At the anisotropic Eliashberg theory in r²SCAN level, the La-Pt compound La3Pt4 in R-3 shows a Tc within anisotropic Migdal-Eliashberg theory at the r2SCAN level of 0.4 K. Experiment gives it a superconducting temperature of 0.51 K (at the onset of shielding, by AC susceptibility, on a polycrystal).